Computed values

- PtNbSe2Te2 in P2/m: PBE+D3(BJ) ΔH_f -0.33 eV/atom
- InBN2 in P3m1: DFT-PBE electron effective mass 0.16 m_0
- ZnMgAl4O8 in F-43m, -2% biaxial strain in the (111) plane: DFT-PBE electron effective mass 0.37 m_0
- CuNi in Pm-3m: DFT (LDA) ΔH_f 0.09 eV/atom
- MnAu in Pm-3m, on the lattice of NiMn: DFT-r2SCAN density of states N(E) averaged over approximately E_F ± 0.2 eV 0.522 states/eV per atom, average band velocity magnitude at E_F 7.042 10⁵ m/s, spin polarization P close to the Fermi level -51.65 %, Hill-averaged shear modulus G_H 75.58 GPa, Young's modulus (Voigt–Reuss–Hill average) 213.7 GPa, elastic tensor component C11 428.0 GPa
- WO3 in P4/nmm, -4.5% biaxial strain in the (110) plane, other dimensions held: DFT (LDA) computed direct gap E_g,dir 0.579 eV [expt.: unstrained WO3 (P21/c): smallest direct gap = 3.5 eV (direct optical gap, photoelectrochemical)]
- BiSbTe3 in C2: PET-OMAD-S (machine-learned potential) frequency of the lowest Γ-point optical mode (negative values denote imaginary frequencies) 32.03 cm^-1
- MgGeN2 in P3m1, +1.6% uniaxial strain along [0001]: DFT-PBE (remark: doubtful: the gap is so narrow that the bands may be crossed or inverted) computed direct gap E_g,dir 0.037 eV [expt.: MgGeN2 (Pna21): band gap = 4.28 eV (film, optical transmittance)]